Computed values

* Rb<sub>2</sub>AuGaCl<sub>6</sub> [Fm-3m]: r2SCAN mean atomic volume 26 Å³ per atom
* CdSn<sub>2</sub>ZnO<sub>4</sub> [Pmm2], at p = 6 GPa: revPBE+D3(BJ) (remark: doubtful: it relaxed to a cell whose proportions differ from the given one's by over 8%) mean atomic volume 14 Å³ per atom
* SrPt<sub>3</sub>O<sub>6</sub> [Cmmm]: PBEsol density of states N(E) averaged over approximately E<sub>F</sub> ± 0.2 eV 0.163 states/eV per atom
* thorium dodecaboride [Fm-3m], at p = 2.5 GPa: SevenNet-l3i5 (machine-learned potential) lowest optical-branch frequency at the BZ center (negative for an imaginary mode) 158.6 cm^-1
* V<sub>6</sub>BC<sub>3</sub> [Amm2]: LDA formation enthalpy -0.6 eV/atom
* lead(II) metasilicate [Pm-3m], at the lattice parameters of PbGeO<sub>3</sub>: PBEsol lowest optical-branch frequency at the BZ center (negative for an imaginary mode) -177.7 cm^-1
* CaAl<sub>2</sub>HfO<sub>6</sub> [Imm2]: PBE conduction-band effective mass 1.17 m₀
* Hf5NbC6 [C2/m]: RPBE (remark: doubtful: it includes the strain energy of another functional's geometry) formation enthalpy -0.9 eV/atom
* TiRuIrAl [P4mm]: PBEsol bulk modulus 238 GPa
* CaCu<sub>5</sub> [P6/mmm], under biaxial strain of +1.5% in the (0001) plane: LAK calculated bandgap energy 0.0 eV
* MoRe [Cmm2]: PBEsol (remark: doubtful: it includes the strain energy of another functional's geometry) formation enthalpy 0.1 eV/atom
* InGa<sub>3</sub>As<sub>2</sub>Sb<sub>2</sub> [R3m]: PBE lattice constant a 4.315 Å, c-axis length 42.26 Å, crystal density 5.244 g/cm³, average nearest-neighbor distance ⟨d<sub>NN</sub>⟩ 2.601 Å
* WGeSi [Cm]: PET-OMat-S (machine-learned potential) G<sub>VRH</sub> 137.5 GPa, Young's modulus E in the Hill approximation 331.7 GPa, VRH Poisson's ratio 0.206, v<sub>L</sub> (polycrystal) 5.853 km s⁻¹, transverse wave speed c<sub>T</sub> in a polycrystalline solid 3.562 km s⁻¹, Debye temperature from elastic constants 480.1 K
* Cd2AsCl [P3m1], at 1.5 GPa: PBE mean atomic volume 29 Å³ per atom
* SnGeSe<sub>4</sub> [P2<sub>1</sub>/c]: PW91 (remark: doubtful) density of states N(E) averaged over approximately E<sub>F</sub> ± 0.4 eV 0.212 states/eV per atom
* SbB<sub>3</sub>N<sub>4</sub> [Pmm2]: PBE+D3(BJ) crystal density 3.329 g/cm³, average nearest-neighbor distance ⟨d<sub>NN</sub>⟩ 1.482 Å, lattice constant a 2.637 Å, b 6.455 Å, c-axis length 6.160 Å, average distance from the Sb site to its 3 nearest neighbors 2.242 Å
* V2MoReS8, sheet, +4.5% uniaxial strain in its plane, at right angles to a shortest lattice vector, other dimensions held: r2SCAN calculated bandgap energy 0.0 eV
* LiLaO<sub>2</sub> [C2/m]: PBEsol average distance from the La site to its 6 nearest neighbors 2.427 Å
* In<sub>2</sub>AuSb<sub>3</sub> [Cm], P1 ordering: RPBE (remark: doubtful: it includes the strain energy of another functional's geometry) formation enthalpy 0.1 eV/atom
* kesterite Cu2ZnSnSe4 [I-4], +2% biaxial strain in the (001) plane: PBEsol mean atomic volume 23 Å³ per atom; vs experimental value: unstrained Cu2ZnSnSe4 (I-42m): volume 22.93 Å³/atom (diffraction)
* CsLuTi<sub>2</sub>O<sub>6</sub> [P4/mmm]: MACE-MPA-0 (machine-learned potential) lowest optical-branch frequency at the BZ center (negative for an imaginary mode) -200.4 cm^-1
* LuTaPtZn [P4mm]: r2SCAN formation enthalpy -0.4 eV/atom
* InBP<sub>2</sub> [R3m], ε<sub>biax</sub> = +2% in the (0001) plane, all other strains zero: PBE average nearest-neighbor distance ⟨d<sub>NN</sub>⟩ 2.155 Å, minimum distance from In to its nearest neighbors 2.469 Å, maximum distance from In to its first-shell neighbors 2.561 Å
* TiMoSe4 [P-3m1]: PET-MAD-S 1.6 (machine-learned potential) (remark: doubtful: it includes the strain energy of another functional's geometry) formation enthalpy -0.9 eV/atom